Computed values

compound	symmetry	system	theory	remark	result	measured
monoclinic AuF<sub>3</sub>	C2/m	at the lattice parameters of CuF<sub>3</sub>	PBEsol+D3(BJ)	doubtful: a missing or small moment may come from starting with too little spin, or none	DOS near E<sub>F</sub> (about ±0.2 eV) 0.407 states/eV per atom	-
monoclinic Ta<sub>5</sub>Al	C2/m	at 3 GPa	r²SCAN	-	largest Al–ligand distance in the first coordination shell 3.466 Å; ΔV/V -1.551 %	-
tetragonal Sr<sub>2</sub>NiO<sub>3</sub>Cl	P4/nmm	-	PET-OMat-S (machine-learned potential)	-	polycrystalline shear modulus in the Voigt-Reuss-Hill approximation 38.41 GPa; Hill-averaged Young's modulus 94.21 GPa; second-order elastic constant C<sub>11</sub> 136.9 GPa; second-order elastic constant C<sub>12</sub> 52.51 GPa; second-order elastic constant C<sub>13</sub> 35.58 GPa; second-order elastic constant C<sub>33</sub> 55.89 GPa	-
monoclinic MgSn<sub>2</sub>PbTe<sub>4</sub>	P2/m	-	GGA-PBEsol	-	incompressibility 46 GPa	-
monoclinic C<sub>5</sub>OsSe<sub>5</sub>	C2/c	-	HSE06	doubtful: it includes the strain energy of another functional's geometry	formation enthalpy 1.0 eV/atom	-
trigonal Mg<sub>3</sub>Zn<sub>3</sub>Se<sub>4</sub>Te<sub>2</sub>	P3m1	-	AM05	-	directional harmonic mean hole mass ⟨1/m<sub>h</sub>*⟩⁻¹ 0.451 m0	-
hexagonal Cr<sub>2</sub>MoVN<sub>4</sub>	P-6m2	(0001) biaxial strain, ε = -1.5%	r²SCAN+rVV10	-	mean atomic volume 8 Å^3/atom	-
cubic AuZn<sub>5</sub>	F-43m	-	OFR2	doubtful	k (589 nm) 6.036	-
monoclinic C<sub>4</sub>HClN<sub>2</sub>S<sub>2</sub>	P2<sub>1</sub>/c	at 0.5 GPa	HSE06+D3(BJ)	-	calculated energy band gap 2.4 eV	-
orthorhombic Ru<sub>2</sub>Ni<sub>3</sub>Ag<sub>3</sub>	Pmm2	-	GGA-PBEsol	-	net magnetization 0.6 μ_B/atom	-
monoclinic Mg<sub>4</sub>HgPbSe<sub>4</sub>Te<sub>2</sub>	Cm	(010) biaxial strain, ε = +1.5%	CHGNet 0.3.0 (machine-learned potential)	-	elastic strain energy 0.781 meV atom⁻¹; mean in-plane stress σ<sub>∥</sub> (positive = tensile) 0.280 GPa	-
SrHgS2O8	R-3	-	r²SCAN	-	mean atomic volume 13 Å^3/atom	-
tetragonal Zr<sub>4</sub>TaC<sub>5</sub>	I4/m	-	HSE06	-	DOS near E<sub>F</sub> (about ±0.2 eV) 0.148 states/eV per atom	-
Sc2Si4O11	P-1	-	SCAN	doubtful: it includes the strain energy of another functional's geometry	formation enthalpy -3.2 eV/atom	-
monoclinic RbNiSe<sub>2</sub>	C2/c	-	GGA-PBEsol	-	mean atomic volume 26 Å^3/atom	-
cubic La<sub>3</sub>RuSn	Pm-3m	at 4 GPa	r²SCAN	-	DOS near E<sub>F</sub> (about ±0.2 eV) 0.494 states/eV per atom	-
rhombohedral Ni<sub>2</sub>Cu<sub>4</sub>Al	R3m	-	HSE06	-	calculated energy band gap 0.0 eV	-
TiMo	Pmmn	-	HISS+SOC	-	calculated energy band gap 0.0 eV	-
orthorhombic NbNi<sub>2</sub>	Immm	-	r²SCAN+rVV10	-	DOS near E<sub>F</sub> (about ±0.2 eV) 0.697 states/eV per atom; mean carrier speed at the Fermi energy 4.023 10⁵ m/s	-
monoclinic Pt<sub>4</sub>MgGa<sub>5</sub>	Cm	+1% strain applied along the [001] axis	HSE06	-	DOS near E<sub>F</sub> (about ±0.2 eV) 0.218 states/eV per atom; elastic strain energy 0.762 meV atom⁻¹; σ (uniaxial, tension positive) 1.381 GPa	-
tetragonal Nb<sub>2</sub>VW	P4/mmm	-	WC	-	DOS near E<sub>F</sub> (about ±0.2 eV) 1.209 states/eV per atom; mean carrier speed at the Fermi energy 4.751 10⁵ m/s	-
cubic Mn<sub>3</sub>As	Pm-3n	-	MS-PBEl	doubtful	formation enthalpy 0.0 eV/atom	-
orthorhombic SrCu<sub>2</sub>O<sub>3</sub>	Cmmm	-	r²SCAN	-	DOS near E<sub>F</sub> (about ±0.2 eV) 0.305 states/eV per atom	-
rhombohedral NaCrSe<sub>2</sub>	R-3m	-	GGA-PBEsol	-	net magnetization 0.8 μ_B/atom	saturation moment per atom 0.75 μB (single crystal, in a saturating field, 2 K, SQUID magnetometry)
tetragonal LiCa<sub>2</sub>CuO<sub>4</sub>	P4/mmm	-	N12	-	calculated direct band gap 0.702 eV	-
Al4GaNP4	Imm2	+1% uniaxial strain along [001]	HSE06@PBE	-	calculated direct band gap 1.428 eV	-
rhombohedral SiSb<sub>2</sub>Te<sub>4</sub>	R3m	R3m-type order, 10% pairs of dissimilar atoms	rev-vdW-DF2	-	DOS near E<sub>F</sub> (about ±0.4 eV) 0.366 states/eV per atom; configurational energy relative to the ordered R-3m structure containing 40% unlike pairs 20.56 meV atom⁻¹	-
monoclinic CdHg<sub>4</sub>Se<sub>2</sub>Te<sub>3</sub>	C2/m	-	SevenNet-0 (machine-learned potential)	-	mean atomic volume 28 Å^3/atom	-
tetragonal K<sub>5</sub>PtCuO<sub>2</sub>	P4/mmm	at the lattice parameters of K<sub>5</sub>PtAuO<sub>2</sub>	MACE-MPA-0 (machine-learned potential)	-	second-order elastic constant C<sub>44</sub> 8.14 GPa; polycrystalline Poisson's ratio ν (Hill average) 0.264; v<sub>L</sub> (polycrystal) 3.433 km/s; polycrystalline transverse sound velocity 1.945 km/s; θ<sub>D</sub>^el 207.3 K	-
CaCu5-type LaNi<sub>5</sub>	-	-	r²SCAN	-	DOS near E<sub>F</sub> (about ±0.2 eV) 0.700 states/eV per atom; DOS spin polarization near E<sub>F</sub> -56.59 %; max. atomic spin moment m<sub>s</sub> 0.483 μB	-
trigonal La<sub>2</sub>NOCl	P3m1	-	r²SCAN	-	calculated energy band gap 2.8 eV	-
trigonal Nb<sub>4</sub>Ga<sub>2</sub>BC	P312	-	MACE-MPA-0 (machine-learned potential)	-	formation enthalpy -0.5 eV/atom	-